Computed values

SiCl3 (R-3), at 6 GPa; r²SCAN+D3(BJ) (remark: without LO-TO splitting); highest zone-center phonon: 659 cm⁻¹
Au2HPS4 (P1), biaxially strained by +2% in the (001) plane; PBEsol; static dielectric constant: 7.2
HgCdS2 (P3m1), biaxially strained by +2.4% in the (0001) plane; LDA (remark: doubtful: the gap is so narrow that the bands may be crossed or inverted); computed smallest direct gap: 0.135 eV
CrB-type niobium monoboride; vdW-DF3-opt2; volume: 11.4 Å³ per atom; vs experimental value: volume 11.39 Å³/atom (diffraction)
CdMgSe2 (P2_1/m); HSE06; computed smallest direct gap: 1.796 eV
SrBaGeSe4 (Pm); LDA; electron effective mass: 0.30 electron masses
Ag2KSbSe3S (Cm); r2SCAN (remark: doubtful: it relaxed to a cell whose proportions differ from the given one's by over 8%; without LO-TO splitting); highest zone-center phonon: 355 cm⁻¹
MnAlF5 (Immm), +0.8% biaxial strain in the (100) plane; HSE06+BSE; binding energy of the lowest direct exciton: 2.345 eV; refractive index at 589 nm with excitons: 1.404
MgCsH3 (R-3m); PET-OMAD-S+D3(BJ) (machine-learned potential); formation energy: -0.34 eV per atom
Sn4PbO9 (C2); r²SCAN+rVV10; electron effective mass: 1.40 electron masses
GaTi2C (R-3m); MS-PBEl; volume: 13.7 Å³ per atom
tetrapalladium sulfide (Pd4S) (P-42_1c), uniaxially strained by +2% along [110]; r2SCAN (remark: without LO-TO splitting); highest zone-center phonon: 326 cm⁻¹